DFT results

Formula	Space group	Functional	Result	experimental value
rock salt tantalum carbide	Fm-3m, cubic	rVV10	C44 166.4 GPa; ν_VRH 0.230; polycrystalline P-wave velocity 6.474 km/s; polycrystalline shear wave velocity 3.835 km/s; elastic-constant Debye temperature TD 560.6 K	C44 = 153 GPa (B1, single crystal, ultrasonics), Poisson's ratio = 0.24 (298 K), Debye temperature = 572 K (NaCl type, from elastic constants)
ordered MgS₀.₈Te₀.₂	I-4m2, tetragonal	PET-MAD-S 1.6 (machine-learned potential)	C44 29.69 GPa; ν_VRH 0.330; polycrystalline P-wave velocity 5.601 km/s; polycrystalline shear wave velocity 2.822 km/s; elastic-constant Debye temperature TD 323.9 K	-
elpasolite Cs₂LiLaI₆	-	RPBE	C44 5.46 GPa	-
hexagonal-diamond germanium	P6₃/mmc, hexagonal	GFN1-xTB (tight binding)	C44 27.24 GPa; ν_VRH 0.307; Vickers hardness (empirical model) 4.676 GPa; polycrystalline P-wave velocity 4.736 km/s; polycrystalline shear wave velocity 2.500 km/s; elastic-constant Debye temperature TD 287.1 K	Ge (Fd-3m): Poisson's ratio = 0.28, longitudinal speed of sound = 5.5 km/s (single crystal), transverse speed of sound = 3.26 km/s, Debye temperature = 374 K; Ge (diamond, Fd-3m): Knoop hardness = 780 kgf/mm² (300 K)
HfCoNiSi₂	I-4m2, tetragonal	SevenNet-0 (machine-learned potential)	C44 46.15 GPa; ν_VRH 0.383; polycrystalline P-wave velocity 5.185 km/s; polycrystalline shear wave velocity 2.258 km/s; elastic-constant Debye temperature TD 318.7 K	-
V4C3Si	P63/mmc	PET-MAD-S 1.6 (machine-learned potential)	C44 162.3 GPa; ν_VRH 0.220; polycrystalline P-wave velocity 8.691 km/s; polycrystalline shear wave velocity 5.210 km/s; elastic-constant Debye temperature TD 793.8 K	-
ordered MgSn₀.₅Ge₀.₅O₃	R3, rhombohedral	rigid-ion Morse (force field)	C44 57.68 GPa; ν_VRH 0.294; polycrystalline P-wave velocity 7.186 km/s; polycrystalline shear wave velocity 3.883 km/s; elastic-constant Debye temperature TD 586.3 K	-
PdGa₂Si₂	P-3m1, trigonal	PET-OMAD-S (machine-learned potential)	C44 31.68 GPa; ν_VRH 0.345; polycrystalline P-wave velocity 4.389 km/s; polycrystalline shear wave velocity 2.137 km/s; elastic-constant Debye temperature TD 277.0 K	-
Ni₂NF	P-4m2, tetragonal	PET-OMAD-S (machine-learned potential)	C44 35.17 GPa; ν_VRH 0.353; polycrystalline P-wave velocity 5.656 km/s; polycrystalline shear wave velocity 2.698 km/s; elastic-constant Debye temperature TD 420.0 K	-
Ba3SSe2	P-6m2	PET-OMat-S+D3(BJ) (machine-learned potential)	C44 24.65 GPa	-
face-centered cubic gold	-	LDA	C44 38.32 GPa; ν_VRH 0.438; polycrystalline P-wave velocity 3.423 km/s; polycrystalline shear wave velocity 1.134 km/s; elastic-constant Debye temperature TD 150.8 K	C44 = 42 GPa (fcc), Poisson's ratio = 0.42 (hard drawn), longitudinal speed of sound = 3280 m/s (fcc, 293 K), transverse speed of sound = 1.2 km/s (approximate), Debye temperature = 165 K (fcc, 0 K, calorimetric)
Al₃P₂As	I-4m2, tetragonal	GFN1-xTB (tight binding)	C44 45.46 GPa; ν_VRH 0.284; Vickers hardness (empirical model) 5.256 GPa; polycrystalline P-wave velocity 6.414 km/s; polycrystalline shear wave velocity 3.521 km/s; elastic-constant Debye temperature TD 420.4 K	-
body-centered cubic tungsten	-	LDA	C44 149.7 GPa; ν_VRH 0.298; polycrystalline P-wave velocity 5.263 km/s; polycrystalline shear wave velocity 2.825 km/s; elastic-constant Debye temperature TD 376.5 K	C44 = 161 GPa (cubic, single crystal, 298 K, adiabatic), Poisson's ratio = 0.28 (bcc), longitudinal speed of sound = 5180 m/s, or 5.18 km/s (298 K, annealed), transverse speed of sound = 2.9092 km/s, Debye temperature = 312 K (298 K)
CaCu2GeSe4	I-4	MACE-MPA-0 (machine-learned potential)	C44 11.38 GPa	-
Cd3Zn3TeS2Se3	P31m	Stillinger-Weber (force field)	C44 30.81 GPa; ν_VRH 0.277; polycrystalline P-wave velocity 4.556 km/s; polycrystalline shear wave velocity 2.531 km/s; elastic-constant Debye temperature TD 286.6 K	-
w-indium nitride	-	GFN1-xTB (tight binding)	C44 22.84 GPa; ν_VRH 0.335; Vickers hardness (empirical model) 4.313 GPa; polycrystalline P-wave velocity 4.326 km/s; polycrystalline shear wave velocity 2.156 km/s; elastic-constant Debye temperature TD 277.9 K	Vickers hardness = 11.2 GPa, Debye temperature = 660 K (298 K); InN (P63mc): C44 = 55 GPa (film, grazing-incidence inelastic x-ray scattering)
zinc germanium nitride (ZnGeN₂)	R3m, rhombohedral	PBE+D3(BJ)	C44 68.49 GPa	-
CGeSi₄	P3m1, trigonal	GFN1-xTB (tight binding)	C44 34.71 GPa; ν_VRH 0.338; Vickers hardness (empirical model) 5.036 GPa; polycrystalline P-wave velocity 6.830 km/s; polycrystalline shear wave velocity 3.382 km/s; elastic-constant Debye temperature TD 425.8 K	-
Ba₃HfPb₂O₉	P4/mmm, tetragonal	MACE-MPA-0 (machine-learned potential)	C44 57.70 GPa; ν_VRH 0.266; polycrystalline P-wave velocity 5.056 km/s; polycrystalline shear wave velocity 2.855 km/s; elastic-constant Debye temperature TD 376.2 K	-
Cs₄RhPtF₁₂	P-3m1, trigonal	SevenNet-l3i5 (machine-learned potential)	C44 5.34 GPa	-
cadmoselite (cadmium selenide)	-	PET-OMAD-S+D3(BJ) (machine-learned potential)	C44 11.34 GPa; ν_VRH 0.393; polycrystalline P-wave velocity 3.544 km/s; polycrystalline shear wave velocity 1.490 km/s; elastic-constant Debye temperature TD 166.7 K	C44 = 13.2 GPa, Poisson's ratio = 0.37, longitudinal speed of sound = 3.57 km/s (single crystal, low temperature, resonant Brillouin scattering), transverse speed of sound = 1.622 km/s (polycrystal, 295 K, ultrasonic pulse-echo), Debye temperature = 180 K
Cd₂SnS₃	P-3m1, trigonal	PBEsol	C44 35.81 GPa; ν_VRH 0.320; polycrystalline P-wave velocity 4.487 km/s; polycrystalline shear wave velocity 2.308 km/s; elastic-constant Debye temperature TD 279.0 K	-
rutile hafnium oxide	-	MACE-MPA-0 (machine-learned potential)	C44 108.3 GPa; ν_VRH 0.289	HfO2 (phase not stated): Poisson's ratio = 0.2
BiPSeTe₂	R3m, rhombohedral	PBE+D3(BJ)	C44 36.16 GPa	-